DFT results

## HfZr2SiO8 (Pmmm)
SevenNet-l3i5 (machine-learned potential) results
lowest optical phonon frequency at Γ (imaginary shown as negative): -157.7 cm-1

## Ta2W2Mo3 (C2/m)
r2SCAN meta-GGA results
length of lattice vector a: 18.32 Å
unit cell dimension b: 4.517 Å
c: 2.781 Å
crystallographic density D$_x$: 14.77 g/cm³
average nearest-neighbor distance ⟨d$_{NN}$⟩: 2.747 Å
angle between the a and c axes of the conventional cell: 95.99 °

## HfZr$_2$CN$_2$ (I4mm), biaxially strained by +2.4% in the (001) plane
DFT (PBEsol) results
density of states within about 0.2 eV of the Fermi energy: 0.286 states/eV per atom

## corundum (Al$_2$O$_3$)
DFT (PBEsol) results
effective mass of electrons: 0.37 m₀

## AuNiIn (P6$_3$/mmc)
DFT (PBEsol) results
mean atomic volume: 16 Å^3/atom

## CuZnS2 (Pmc21), -1.5% uniaxial strain along [100]
PBE+D3 results
density of states within about 0.2 eV of the Fermi energy: 0.643 states/eV per atom

## Mg$_2$Zn$_2$STe$_3$ (Pmm2)
r2SCAN+D3(BJ) results
theoretical energy gap: 1.6 eV

## Al$_2$PSb (R3m), 8 GPa
r2SCAN+D3(BJ) results
mean atomic volume: 22 Å^3/atom

## Ni$_4$TiGeO$_8$ (F$\bar{4}$3m)
r2SCAN meta-GGA results
total magnetic moment per atom: 0.0 μ_B/atom

## FeVO$_2$F$_4$ (P3$_1$)
PBE+U results
theoretical E$_{CBM}$ − E$_{VBM}$ over the mesh k-points only (may exceed the true E$_g$, taken as 0 if below 0.1 eV): 1.96 eV

## GaAl$_3$B$_2$As$_6$ (Cm)
HSEsol results
theoretical lowest direct bandgap: 0.986 eV

## PtMnSTe (R3m)
rev-vdW-DF2 results
total magnetic moment per atom: 0.8 μ_B/atom

## CoCl$_2$, atomically thin sheet, uniaxially strained in-plane by +0.5%, normal to a shortest lattice vector
MACE-MPA-0 (machine-learned potential) results
strain energy: 0.108 meV atom⁻¹
uniaxial stress (tension positive): 0.188 N/m

## Cs$_3$AuSe (P6$_3$/mmc)
DFT (PBEsol) results
effective mass of electrons: 0.56 m₀

## calcite-type ZnCO$_3$
optB88-vdW results
mean atomic volume: 10 Å^3/atom
experiment: volume = 9.39 Å³/atom (diffraction)

## Ti$_3$Mo$_3$C$_4$Si$_2$ (P3m1), biaxially strained by +1.6% in the (0001) plane
TPSS results
density of states within about 0.4 eV of the Fermi energy: 0.486 states/eV per atom

## Sn$_2$SSe (Pmm2)
DFT (PBEsol) results
length of lattice vector a: 4.128 Å
unit cell dimension b: 5.846 Å
c: 4.166 Å
crystallographic density D$_x$: 5.756 g/cm³
average nearest-neighbor distance ⟨d$_{NN}$⟩: 2.845 Å
shortest Sn nearest-neighbor distance: 2.788 Å

## Fe$_2$CoPtNi$_4$ (Pmmm), under +1.5% shear between [100] and [010]
PET-OMat-S (machine-learned potential) results
strain energy: 1.061 meV atom⁻¹
σ$_{shear}$: 1.938 GPa

## SnGePb14 (P-42m)
DFT (PBE) results
mean atomic volume: 42 Å^3/atom

## YScO$_3$ (Pnma), biaxially strained by +4.5% in the (001) plane
MS2 results
m$_h$* (harmonic average over directions): 1.169 m₀

## CsRbSnF$_6$ (P3m1), biaxially strained by +2% in the (10$\bar{1}$0) plane
PET-MAD-S 1.6 (machine-learned potential) results
strain energy: 1.839 meV atom⁻¹
half-trace of the in-plane stress tensor (compression negative): 0.778 GPa

## Cs3ZnBr5 (I4/mcm), -4.5% biaxial strain in the (001) plane, other dimensions held
r2SCAN meta-GGA results
average nearest-neighbor distance ⟨d$_{NN}$⟩: 2.919 Å
shortest Br–X distance (X in the first shell): 2.397 Å
maximum distance from Br to its first-shell neighbors: 3.807 Å

## Bi$_2$S$_3$, atomically thin sheet, lattice fixed to that of Bi$_2$Se$_3$
HSE06 hybrid DFT results
theoretical energy gap: 1.4 eV

## In$_2$Ga$_2$AlAs$_5$ (Cm)
DFT (PBEsol) results
theoretical lowest direct bandgap: 0.189 eV